DFT results

* FeHfIrSc [F-43m]: r2SCAN ratio of absorption cross-section to particle volume for a small sphere suspended in water at wavelengths of 400 to 700 nm 11 μm²/μm³, ratio of absorption cross-section to particle volume for a small sphere suspended in water at wavelengths of 700 to 1350 nm 6.1 μm²/μm³
* C₁₆H₁₅FN₂Pd [C2/c]: r2SCAN+rVV10 electron band mass 10.00 m_e
* InMnO₃ [P2₁/m]: r2SCAN+U electron band mass 0.52 m_e
* VHBr4 [C2/c]: r2SCAN+U+rVV10 shortest H–Br bond length 1.71 angstrom, shortest V–Br bond length 2.51 angstrom
* Nb₄RuV [P4/mmm]: r2SCAN density of electronic states at εF 0.83 per eV per atom
* C₃H₇CdCl₂NO₂ [Pna2₁]: r2SCAN band gap Eg neglecting spin-orbit coupling (r2SCAN) 4.97 eV
* F₆MoSn [P-1]: r2SCAN+U E_form -2.6 eV atom⁻¹
* Cr₂S₄Sc [Imma]: r2SCAN volume per atom 19 Å³ per atom
* LaCuGe [P63/mmc]: r2SCAN (remark: metallic, and in good metals electrons carry most of the heat) bulk/shear modulus ratio 1.71, compressional wave velocity 4.63 km/s, vt 2.65 km/s, mean sound velocity vm 2.95 km/s, Debye temperature (ΘD) 313 K, lower limit of lattice thermal conductivity 0.70 W m-1 K-1; vs expt.: LaCuGe (alloy, P6/mmm): Debye temperature = 231 K (calorimetric, heat capacity below 10 K)
* NiPSc₂ [Amm2]: r2SCAN average interband contribution to Im(ε) in the 800–2500 nm range 22
* K3NdPm2Te6 [C2/m]: r2SCAN+rVV10 me* along b 0.41 m_e, effective mass of electrons along the crystallographic a axis 0.41 m_e, me* (⊥ ab) 0.71 m_e
* Cl₂IK₇O₂ [I4/mmm]: r2SCAN+rVV10 magnitude of e²qQ/h at the I site 13.7 MHz, position of the highest-frequency peak in the iodine NQR spectrum 4.10 MHz, main component Vzz of the EFG tensor at Cl -1.13 ×10²¹ V/m², EFG asymmetry parameter η at the Cl site 0.00, magnitude of e²qQ/h at the Cl site 2.22 MHz, position of the highest-frequency peak in the chlorine NQR spectrum 1.11 MHz
* Ti₅Zr [P-62m]: r2SCAN Zr 4d partial density of states at the Fermi level per eV per Zr atom 0.49, Ti 3d partial density of states at the Fermi level per eV per Ti atom 0.92
* IIn₂LiS₃ [Cm]: r2SCAN+rVV10 energy above the convex hull 47 meV/atom, cohesive energy 3.42 eV atom⁻¹, D_calc 4.07 g/cc, ΔHf (incl. SOC) -0.906 eV atom⁻¹
* Sr2Mn2O5 [Pbam]: r2SCAN+U shifted to the HSE06 gap direct absorption onset at α = 1 μm⁻¹ 3.17 eV, computed offset of the absorption onset above the band gap 0.02 eV, direct absorption onset at α = 10 μm⁻¹ 3.45 eV, direct contribution to the absorption coefficient at 589 nm 0.00 per μm, theoretical maximum power conversion efficiency of a 0.5 μm thick solar cell from direct absorption 3.0 %
* BBaF₅ [Amm2]: r2SCAN E_form -3.6 eV atom⁻¹
* BiMg₅Sc₆ [Cmmm]: r2SCAN volume per atom 23 Å³ per atom
* CuAu-type BiNa: r2SCAN+rVV10 shear modulus G 15.7 GPa, Young's modulus 40.9 GPa, Poisson's ratio ν 0.30, D_calc 6.95 g/cc, modulus of hydrostatic compression 33.7 GPa, elastic anisotropy (universal index) 0.84; vs expt.: density = 6.65 g/cm³ (X-ray)
* ordered Hf₀.₂₅Zr₀.₇₅ [P6₃/mmc]: r2SCAN ratio of absorption cross-section to particle volume for a small sphere suspended in water at wavelengths of 400 to 700 nm 11 μm²/μm³, ratio of absorption cross-section to particle volume for a small sphere suspended in water at wavelengths of 700 to 1350 nm 3.8 μm²/μm³
* TlSnBr3 [R3c]: r2SCAN+rVV10 splitting of the top two valence bands 0.13 eV
* YU2O6 [Imm2]: r2SCAN+U shifted to the HSE06 gap RI (long-wavelength limit) 2.31, ion-clamped dielectric constant 5.34, refractive index at a wavelength of 589 nm 2.05, static electronic birefringence 0.164, Δn at 589 nm 0.527, direct absorption onset at α = 1 μm⁻¹ 1.87 eV
* CoFe [P4mm]: r2SCAN CIE 1976 lightness 76, colour parameter a* 3, CIELAB b* (+ yellow, − blue) 1, C* (CIELAB color) 3
* C₁₄H₂₆CuO₂₀S₂ [P-1]: HSE06 largest sphere-integrated Cu moment magnitude 0.81 μ_B
* CoO₃Rb₃ [P6₃/m]: r2SCAN+U magnetization M 0.6 μ_B/atom
* Y2MnSn2 [C2/m]: r2SCAN average Bader charge of Y 1.55 e, average Bader charge of Mn -0.04 e, average Bader charge of Sn -1.53 e
* Ga₆ScZr₂ [P6/mmm]: r2SCAN elastic modulus c11 224 GPa, elastic modulus c12 80.5 GPa, elastic modulus c13 67.8 GPa, elastic modulus c33 121 GPa, elastic modulus c44 74.4 GPa
* ordered Sr₀.₇₅Ca₀.₂₅Se [P4/mmm]: r2SCAN+SOC r²SCAN bandgap including SOC 2.46 eV
* As₂RhSr [Imm2]: r2SCAN ε″ (interband, 3 eV) 11, ε″ (interband, 5 eV) 6.8
* C11H15ClN4O2 [P-1]: r2SCAN+rVV10 electron band mass 7.30 m_e
* F₄Si [I-43m]: r2SCAN+rVV10 electron DOS mass mde 0.64 m_e, electron effective density of states (Nc) at 300 K 1.3e+19 cm⁻³, effective mass (holes) 5.4 m_e, hole density-of-states effective mass 11 m_e, Nv at 300 K 8.9e+20 cm⁻³, splitting of the top two valence bands 0.00 eV
* AuCs₃O [P6₃/mmc]: r2SCAN+rVV10 electron band mass 0.52 m_e
* Ti2Zn5Al [Pbam]: r2SCAN elastic modulus c11 221 GPa, elastic modulus c12 40.8 GPa, elastic modulus c13 82.5 GPa, elastic modulus c22 219 GPa, elastic modulus c23 83.7 GPa, elastic modulus c33 179 GPa